DFT results

* CrB-type VB [Cmcm], (001) surface, 8.9 Å film: MACE-MPA-0 (machine-learned potential) γ_surf 3.86 J/m²
* TaTiW2 [P2/m, no. 10], Bi_W, 6.25% Bi-doped: PBEsol mean density of states in a window of roughly ±0.4 eV centred on EF 0.984 states/eV per atom
* ε-Ag3Sn [Pmmn], (100) surface, 7.2 Å film: PBEsol work function Φ 4.49 eV
* Al2Ga2S3Se3 [Cm, no. 8]: PBEsol harmonic mean of the directional hole effective masses 0.806 m0, GaAlS3–GaAlSe3 mixing energy (Cm endmembers as reference) 3.696 meV atom⁻¹
* SnSi2CGe2 [Imm2], (010) surface, 5.8 Å film: vdW-DF-cx mean density of states in a window of roughly ±0.2 eV centred on EF 0.352 states/eV per atom
* Li2MoO6Zr [R-3, no. 148]: LDA (remark: without LO-TO splitting) highest phonon wavenumber at q = 0 (without LO–TO splitting) 870 cm-1
* C2TaV [I41/amd, no. 141], W_Ta, 1 in every 8 substituted: PBE mean density of states in a window of roughly ±0.4 eV centred on EF 0.513 states/eV per atom
* Na8SSe3 [Pm-3m, no. 221]: WC (remark: doubtful: it includes the strain energy of another functional's geometry) Na2S–Na2Se mixing energy (Fm-3m endmembers as reference) 2.967 meV atom⁻¹
* TiBrCl [P4/nmm], (100) surface, 11.0 Å film: vdW-DF-C09 (remark: doubtful: it includes the strain energy of another functional's geometry) γ_surf 0.36 J/m²
* LaYO3 (lanthanum yttriate) [P3m1, no. 156], (11-20) surface plane, 5.7 Å thick: HSE06@PBE valence band maximum below the vacuum level 5.02 eV
* umangite (Cu3Se2): PBEsol formation enthalpy -0.14 eV atom⁻¹ [experimental value: formation enthalpy = -94.6 kJ/mol, or -0.1961 eV/atom (powder, 298.15 K, EMF)]
* B1 zinc monoxide, Vac_O (q = 0), supercell of 54 atoms, under oxygen-rich conditions: r2SCAN defect formation enthalpy ΔHf 4.64 eV
* SSeZn2 [P-4m2, no. 115]: PBEsol highest Gamma-point phonon wavenumber of the calculated cell 301.4 cm-1, ZnSe–ZnS mixing energy (F-43m endmembers as reference) 9.887 meV atom⁻¹
* cubic dimagnesium germanide: PET-MAD-S 1.6 (machine-learned potential) cell volume per atom 21.5 A^3/atom
* AsGa3PSb [P3m1, no. 156], Vac_As (q = 0), supercell of 24 atoms: PBEsol mean outward displacement of first-shell atoms from the defect site -0.498 angstrom, largest displacement of a host atom 1.698 angstrom
* Sb2Te3 (diantimony tritelluride) [R-3m, no. 166], Vac_Te (q = 0) (6-fold site), supercell of 35 atoms, under tellurium-rich conditions: PBEsol+D3 (remark: doubtful: it includes the strain energy of another functional's geometry) defect formation enthalpy ΔHf 2.22 eV
* Ga4NiZn (100) [C2/m, no. 12], 6.7 Å thick: LDA (remark: doubtful: the k-mesh, or the interpolation on it, may be too coarse) mean density of states in a window of roughly ±0.2 eV centred on EF 0.490 states/eV per atom
* HfN2Ti [Pmmn, no. 59], Zr_Ti, 1 in every 8 substituted: PBE mean density of states in a window of roughly ±0.4 eV centred on EF 0.340 states/eV per atom
* 1T-tantalum disulphide, isolated sheet, 2L: r2SCAN mean density of states in a window of roughly ±0.2 eV centred on EF 0.471 states/eV per atom
* FeSe (iron monoselenide) [P63mc, no. 186], (10-10) surface plane, 10.1 Å thick: PBE (remark: not the ground state) total magnetic moment per atom 1.24 Bohr magnetons per atom
* Mo2SSe7W2 [P3m1, no. 156], W_Mo (q = 0) (site 2 of 2), 36 atoms per supercell, pure elements as reference: PBE+D3(BJ) defect formation enthalpy ΔHf 0.36 eV
* Al2SSe [P-6m2, no. 187], Se_S (q = 0), 32 atoms per supercell, pure elements as reference: PET-MAD-S 1.6+D3(BJ) (machine-learned potential) defect formation enthalpy ΔHf 0.49 eV
* NbTi3O8 [Cmmm], neutral Ti vacancy (site 1 of 2), 24-atom cell: PBEsol mean density of states in a window of roughly ±0.4 eV centred on EF 0.480 states/eV per atom
* InN3Sc2 [P-3m1, no. 164], Sc_In (q = 0), supercell of 36 atoms: r2SCAN calculated largest energy gap near the Fermi level 0.968 eV, calculated ε(lowest unoccupied) − ε(highest occupied) 0.968 eV
* CoFeMnNi [Pmm2, no. 25]: r²SCAN+rVV10 (remark: doubtful: it includes the strain energy of another functional's geometry) formation enthalpy 0.11 eV atom⁻¹
* CoPtSi4 [R-3m, no. 166], Fe_Co, 1 in every 4 substituted: MACE-MPA-0 (machine-learned potential) ΔE_sub 0.42 eV
* BaO6PbTi2 [P4mm, no. 99], Pb_i (q = 0), supercell of 30 atoms: PBEsol calculated largest energy gap near the Fermi level 0.581 eV, calculated ε(lowest unoccupied) − ε(highest occupied) 0.000 eV
* SnPt2Se6 [R-3]: HSE06 calculated energy band gap 0.00 eV
* S3SeSn2 [P3m1, no. 156], As_S (site 3 of 3), 1 in every 12 substituted: vdW-DF2 (remark: doubtful) total magnetic moment per cell 0.077 Bohr magnetons, maximum local spin moment 0.025 Bohr magnetons
* Al4CuTi [I4/mmm, no. 139]: PBE (remark: doubtful) mean density of states in a window of roughly ±0.4 eV centred on EF 0.747 states/eV per atom
* CHfNZr [R3m, no. 160], Ge_C, 1 in every 7 substituted: r2SCAN mean density of states in a window of roughly ±0.4 eV centred on EF 0.238 states/eV per atom
* GeO8SnTi2 [P3, no. 143]: r2SCAN cell volume per atom 22.7 A^3/atom